Computed values

When CuAlCr₄S₈ (space group F4̄3m) (+1% (111) biaxial strain) is calculated with PBEsol, the largest local spin magnetic moment μ_spin is 2.854 μB, the energy relative to the unstrained structure is 1.676 meV/atom and the average in-plane stress (tensile positive) is 1.742 GPa. Experimentally, unstrained CuAlCr4S8 (F-43m) has an ordered moment of 2.2 μB (for Cr, 2 K, powder neutron diffraction).
When Bi2RuFeO6 (space group R3) (+2% biaxial strain in the (0001) plane, other dimensions held) is calculated with r2SCAN, the total magnetic moment per atom is 0.60 μB per atom.
We ran rSCAN on ordered Zr₀.₂₅Ti₀.₇₅Si₂ (space group C222) and found that its average DOS within approximately ±0.4 eV of the Fermi level is 0.328 states/eV per atom.
When W₂Si₃C₅ (space group R3m) (-2% uniaxial deformation along [0001]) is calculated with PET-OMAD-S (machine-learned potential), the V/N is 11.1 Å³/atom.
We ran PBEsol on ordered PbS₀.₅Se₀.₅ (space group Fd3̄m) and found that its V/N is 27.0 Å³/atom.
We ran r2SCAN on Ba₂PtAuAs₂ (space group P6̄m2) and found that its calculated electronic band gap is 0.00 eV.
We ran r2SCAN on Li2ZnVF7 (space group Imma) and found that its largest local spin magnetic moment μ_spin is 1.860 μB.
We ran PBEsol on ordered In₀.₅Al₀.₅Sb (space group P3m1) (-0.5% (0001) biaxial strain) and found that its reciprocal of the direction-averaged inverse hole effective mass is 0.087 m₀, its energy relative to the unstrained structure is 0.696 meV/atom and its average in-plane stress (tensile positive) is -0.524 GPa.
We ran LDA on GeGa2Te4 (space group I-4m2) and found that its average DOS within approximately ±0.2 eV of the Fermi level is 0.609 states/eV per atom.
We ran SevenNet-l3i5 (machine-learned potential) on Hf₂Zr₂CN₂ (space group R3m) (-0.75% (0001) biaxial strain) and found that its V/N is 14.0 Å³/atom.
We ran GW (G0W0 from PBE) on ordered WS₁.₇₅Se₀.₂₅ (space group Pm) (-2.4% (001) biaxial strain) and found that its calculated electronic band gap is 1.30 eV.
When Pb2ZnSTe2 (space group P3m1) is calculated with PBEsol, the calculated Eg^dir is 0.903 eV.